DFT results

crystal  space group  case  functional  remark  result  lab value
tetragonal thulium cobalt silicide TmCo2Si2  #139  -  PBE  -  lattice parameter a 3.861 angstrom; cell parameter along the c axis 9.789 angstrom; density 7.807 g cm⁻³; mean NN distance 2.415 angstrom  -
trigonal lead tin niobium oxide Pb2SnNb3O9  #164  -  r²SCAN  -  formation energy from the elements -2.1 eV atom⁻¹  -
rhombohedral indium sulfide InS  #160  at 1.5 GPa  PBE+D3(BJ)  -  theoretical E_gap 0.8 eV  InS (orthorhombic, Pnnm) at ambient pressure: band gap = 2.11 eV (single crystal, 10 K, optical absorption)
trigonal intermetallic CoInNi  #156  -  vdW-DF-cx  -  volume per atom 14 Å³ per atom  -
cubic intermetallic Sc2AgAl  #216  -  PET-MAD-S 1.6 (machine-learned potential)  -  lowest Γ-point phonon frequency excluding acoustic modes (imaginary reported as negative) 127.5 cm⁻¹  -
hexagonal LiVNCl  #187  constrained to the LiNbNCl lattice  PBEsol  -  mean NN distance 2.225 angstrom; average distance from the V site to its 6 nearest neighbors 2.259 angstrom  -
cubic intermetallic ErNi4In  #216  -  PBEsol  -  largest on-site spin moment 2.597 μB  -
monoclinic copper indium aluminum oxide Cu3In2AlO6  #12  at 12 GPa  TPSS  -  electron effective mass m* 0.52 m_0  -
wurtzite AlAs  P63mc  -  GFN1-xTB (tight binding)  -  arithmetic mean of the Voigt and Reuss shear moduli 27.42 GPa; E_VRH 72.39 GPa; C11 106.0 GPa; C12 54.07 GPa; C13 37.43 GPa; C33 134.2 GPa  AlAs (F-43m): shear modulus = 44 GPa, Young's modulus = 116 GPa
tetragonal intermetallic WFeZn2  #123  -  PBEsol  -  net magnetic moment μ 0.7 μB per atom  -
Ba2LaCu3O7  Pmmm  +3% biaxial strain in the (001) plane  PBE  doubtful  density of states within about 0.4 eV of the Fermi energy 0.437 states/eV per atom  -
orthorhombic lead indium oxide PbIn2O4  #40  -  MACE-MPA-0 (machine-learned potential)  -  arithmetic mean of the Voigt and Reuss shear moduli 14.44 GPa; E_VRH 37.84 GPa; VRH Poisson's ratio 0.310; isotropic aggregate VP 2.929 km s⁻¹; speed of sound (shear waves, polycrystal) 1.538 km s⁻¹; Debye temperature ΘD from the average sound velocity 190.4 K  -
Bi3SbTe6  -  sheet  PBEsol  -  lattice parameter a 4.314 angstrom; b 7.491 angstrom; mean NN distance 3.041 angstrom; geometric thickness (center to center of the outermost atoms) 7.482 angstrom  -
perovskite-type RbNbO3  #38  -  PET-OMat-S (machine-learned potential)  -  volume per atom 15 Å³ per atom  volume = 13.63 Å³/atom (300 K, diffraction)
cubic ordered Sn0.5Ge0.5  #216  at 4.5 GPa  GFN1-xTB (tight binding)  -  volume per atom 27 Å³ per atom  -
3R-WS2  -  -2.25% isotropic strain within the (0001) plane  PBE+D3(BJ)  -  electron effective mass m* 0.46 m_0  -
monoclinic ordered Si0.5Ge0.125Sn0.375  #3  shear strain of +1.5% between the [001] and [010] directions  LDA  -  E(ε) − E(0) 0.913 meV/atom; σ_shear 0.791 GPa  -
trigonal SiH  #164  -  PET-MAD-S 1.6+D3(BJ) (machine-learned potential)  -  volume per atom 17 Å³ per atom  volume = 17.15 Å³/atom (diffraction)
tetragonal Na2ClF  #123  -  PBE0@PBE  -  theoretical smallest direct gap 7.937 eV  -
antifluorite Mg2Pb  -  -  LDA  doubtful  density of states within about 0.2 eV of the Fermi energy 0.094 states/eV per atom  -
rhombohedral intermetallic Mg3Ag4In  #166  +1% isotropic strain within the (0001) plane  r²SCAN  -  strain perpendicular to the (0001) plane -0.444 %  -
rhombohedral ordered ZnSe0.5Te0.5  #166  -  PBE  doubtful: it includes the strain energy of another functional's geometry  formation energy from the elements -0.3 eV atom⁻¹  -
orthorhombic Zn3SeTe2  #36  +1.5% isotropic strain within the (001) plane  PBE  -  E(ε) − E(0) 3.245 meV/atom; average in-plane stress (σxx + σyy)/2 (tensile > 0) 1.450 GPa  -
cubic intermetallic MnCoNiPb  #216  -  rVV10  -  net magnetic moment μ 1.3 μB per atom  -
LiFe6P4  P-6m2  -  PBE  -  volume per atom 11 Å³ per atom  -
monoclinic ordered Ga0.4Al0.6P0.6As0.4  #8  -  PBE  -  shortest Al nearest-neighbour distance 2.387 angstrom; longest Al–neighbour distance in the first coordination sphere 2.477 angstrom  -
Sr3GeTe  P3m1  -  PBEsol  -  volume per atom 35 Å³ per atom  -
cubic La2MnCoO6  -  -  PBEsol  -  density of states within about 0.2 eV of the Fermi energy 0.497 states/eV per atom; spin polarization near EF -68.73 %; largest on-site spin moment 2.877 μB  -
ScGaGeSiO7  P1  -1% biaxial strain in the (001) plane  HSE06  -  theoretical smallest direct gap 5.897 eV  -
orthorhombic Ag5NS4Cl2  #38  -  PBEsol  -  lowest Γ-point phonon frequency excluding acoustic modes (imaginary reported as negative) 33.88 cm⁻¹  -
trigonal Cd2OS  #156  +1.2% isotropic strain within the (0001) plane  PBEsol  -  strain perpendicular to the (0001) plane -1.232 %  -
laitakarite (Bi4Se3)  R-3m  -  PBE  doubtful: it includes the strain energy of another functional's geometry  formation energy from the elements -0.3 eV atom⁻¹  -